DFT-HSE06 gives Ba1 Si2 (P6/mmm) (under uniaxial strain of -0.5% in the [11$\bar{2}$0] direction) a volume of 24.8 Å³ per atom. As measured, unstrained Ba1 Si2 (P6/mmm) has a volume of 26.87 Å³/atom (diffraction). DFT-PBEsol predicts that Bi2 Pd1 (I4/mmm) has a density of states within about 0.2 eV of the Fermi level of 0.423 states/eV per atom and a mean Fermi velocity of 8.638 10⁵ m/s. DFT-HSE06 predicts that ordered Sc$_{0.6}$Al$_{0.4}$N (R$\bar{3}$m) ((0001)-plane biaxial strain: +2%) has a lattice constant a of 3.122 Å, a lattice constant c of 36.94 Å, a density of 4.135 g/cm³, a mean distance to the nearest neighbour of 2.164 Å, a shortest distance from N to its first shell of neighbours of 2.125 Å and a longest distance from N to its first shell of neighbours of 2.227 Å. DFT (LDA) predicts that Ca1 F6 Na1 Rb2 (Fm$\bar{3}$m) (remark: doubtful: a missing or small moment may come from starting with too little spin, or none) has a density of states within about 0.2 eV of the Fermi level of 1.981 states/eV per atom. DFT-HSE06 gives Ag2 Cd1 Sn1 Te4 (I$\bar{4}$2m) a calculated band gap of 0.57 eV. DFT-HSE06 predicts that Al1 As1 O4 (I$\bar{4}$) (+3% (001) biaxial strain, out-of-plane dimension fixed) has a calculated band gap of 6.35 eV. DFT-r2SCAN gives Cd1 Ni2 Pt3 (P4/mmm) (remark: doubtful) a formation energy of -0.19 eV per atom. MN12-L predicts that ordered Mg$_{0.25}$Hg$_{0.75}$O (Pmmm) has a density of states within about 0.2 eV of the Fermi level of 0.225 states/eV per atom. DFT-HSE06 predicts that In3 N2 P1 (P3m1) (under uniaxial strain of +1% in the [11$\bar{2}$0] direction) has a calculated band gap of 0.00 eV. rVV10 gives As3 C2 Cu1 (Cmcm) a calculated band gap of 0.00 eV. DFT-PBEsol gives V4Au (I4/m) (remark: without LO-TO splitting) a highest zone-center phonon of 276 cm⁻¹. HSE06+D3(BJ) predicts that H1 O2 Rh1 (Pmn2$_1$) has a calculated smallest direct gap of 2.626 eV.